Simulation summary

* NbAs2 (C2/m): DFT-PBEsol (remark: without LO-TO splitting) highest zone-center phonon 297 cm-1 [observed: highest zone-centre phonon = 300 cm⁻¹ (monoclinic, single crystal, 10 K, polarized Raman scattering)]
* Pb2SnS2Se (P-3m1): PET-OMAD-S (machine-learned potential) volume 25.9 Å³/atom